Simulation summary

YNi2B2C (I4/mmm, no. 139), biaxially strained by -3% in the (001) plane, cell otherwise fixed; DFT (PBEsol); ρ0λ along c 9.876 10⁻¹⁶ Ω m²; energy difference ΔE with respect to the unstrained lattice 29.56 meV atom⁻¹; mean biaxial stress (tension positive) -16.15 GPa
TaSiC2 (P-4m2, no. 115); DFT (PBEsol) (remark: without LO-TO splitting); ω_max(Γ) 714 cm⁻¹
LuRu2Si2 (I4/mmm, no. 139); DFT-LDA; mean atomic volume 15.6 Å³ per atom [experiment: volume 16.06 Å³/atom (diffraction)]
CaCN2 (R-3m, no. 166), biaxially strained by +1.6% in the (0001) plane, cell otherwise fixed; DFT (PBE); harmonic mean of the directional hole effective masses 0.895 mₑ; energy difference ΔE with respect to the unstrained lattice 3.020 meV atom⁻¹; mean biaxial stress (tension positive) 1.971 GPa
omega-Ti, +0.5% strain applied along the [1-100] axis; DFT-LDA; mean atomic volume 15.8 Å³ per atom [experiment: unstrained Ti (P63/mmc): volume 17.64 Å³/atom (diffraction)]
cubic BaSnO3 (Pm-3m, no. 221); PET-OMAD-S (machine-learned potential); mean atomic volume 14.0 Å³ per atom [experiment: volume 13.87 Å³/atom (diffraction)]
Ca3SiN (Pm-3m, no. 221); vdW-DF-C09; mean atomic volume 21.5 Å³ per atom
B2NP (P-4m2, no. 115); PBE0@PBE; calculated lowest direct bandgap 2.829 eV